Calculated properties

PBEsol run on Ag2LiNa2F5 (Imm2), P = 6 GPa finished: cell volume per atom = 11.7 Å^3/atom
PBE run on rock-salt RbBr finished: ε∞ (isotropic average) = 2.460, n∞ (orientational average) = 1.569, optical anisotropy Δn (ne − no) = 0.000; vs measured: electronic permittivity = 2.34 (NaCl type), refractive index = 1.553 (powder, at 589 nm, grain immersion in white light)
PBEsol run on Al2Ga4PAs5 (Cm), +3% (100) biaxial strain finished: cell volume per atom = 23.4 Å^3/atom
optB88-vdW run on Mo3WS8 (P-6m2), -0.5% (0001) biaxial strain finished: me* = 0.59 m_e
PET-OMat-S (machine-learned potential) run on Al2Ga3InN6 (Cm) finished: lowest ω_opt(Γ) (< 0 if imaginary) = 99.09 1/cm
PBEsol run on zinc-blende CdS (F-43m) finished: formation enthalpy = -0.63 eV atom⁻¹; vs measured: formation enthalpy = -148 kJ/mol, or -0.765 eV per atom (give or take 0.022, at 298 K, by oxide melt solution calorimetry)
GFN1-xTB (tight binding) run on ScGa3O6 (R3) finished: elastic stiffness constant C44 = 34.34 GPa, Poisson's ratio (Voigt–Reuss–Hill average) = 0.344, aggregate compressional wave velocity VP = 5.676 km/s, shear sound speed (polycrystalline) = 2.769 km/s, Debye temperature from elastic wave velocities = 428.8 K
vdW-DF2 run on Li4TaRh3O8 (R-3m) finished: cell volume per atom = 10.9 Å^3/atom
PET-OMat-S (machine-learned potential) run on Zn3CdMgTe5 (R3m) finished: formation enthalpy = -0.54 eV atom⁻¹
PBEsol run on rhombohedral NbKO3 finished: ε∞ (isotropic average) = 5.182; vs measured: NbKO3 (Amm2): electronic permittivity = 4.69
PBEsol run on half-Heusler NiScSb (F-43m) finished: lowest ω_opt(Γ) (< 0 if imaginary) = 205.7 1/cm
PBEsol run on ScSbSe3, 2D sheet (remark: doubtful) finished: IP = 5.03 eV
SevenNet-0 (machine-learned potential) run on CeGeO4 (I41/a) finished: lowest ω_opt(Γ) (< 0 if imaginary) = 117.3 1/cm
AM05 run on Ir3RuO8 (R-3), biaxially strained by -2.4% in the (0001) plane, cell otherwise fixed finished: strain-induced change in total energy = 29.05 meV/atom, half-trace of the in-plane stress tensor (compression negative) = -20.96 GPa
PET-MAD-S 1.6 (machine-learned potential) run on WSeTe, 2D sheet finished: formation enthalpy = -0.30 eV atom⁻¹
GFN1-xTB (tight binding) run on Ga4P2AsSb (Pmm2), -2% (100) biaxial strain finished: strain-induced change in total energy = 7.566 meV/atom, half-trace of the in-plane stress tensor (compression negative) = -2.466 GPa